Computed values

## triclinic CuK4F6 (space group P-1)
r²SCAN results
formation enthalpy: -2.6 eV atom⁻¹

## monoclinic LiMnO2 (space group C2/m)
r²SCAN results
formation enthalpy: -2.2 eV atom⁻¹
observed: LiMnO2 (Pmmn): formation enthalpy -839.4 kJ/mol (powder, 300 K)

## tetragonal BiIr2CsSb (space group I4mm)
r²SCAN results
formation enthalpy: -0.2 eV atom⁻¹

## orthorhombic Zn11Lu3 (space group Immm)
r²SCAN results
formation enthalpy: -0.3 eV atom⁻¹

## monoclinic rubidium aluminum tungstate (RbAlW2O8) (space group P2)
r²SCAN results
formation enthalpy: -2.4 eV atom⁻¹

## tetragonal silicon diarsenide (SiAs2) (space group P-421m)
r²SCAN+rVV10 results
formation enthalpy: -0.1 eV atom⁻¹
observed: SiAs2 (Pbam): formation enthalpy -11.1 kJ/mol (298 K, direct synthesis drop calorimetry)

## tetragonal FeMnO2 (space group I-42d)
r²SCAN+U results
formation enthalpy: -1.7 eV atom⁻¹

## tetragonal Fe2RbCl2F5 (space group P4/mbm)
r²SCAN+rVV10 results
formation enthalpy: -2.4 eV atom⁻¹